* C9H6F3NOS (#4): r2SCAN+rVV10 atomic volume 10.8 Å3/atom; vs lab value: volume 11.78 Å³/atom (293 K, diffraction)
* NiPd14Au (Amm2): r2SCAN atomic volume 14.9 Å3/atom
* Rb3PuV2O8 (P-3m1): r2SCAN+U atomic volume 18.1 Å3/atom
* GaP2Zr6 (#189): r2SCAN atomic volume 19.4 Å3/atom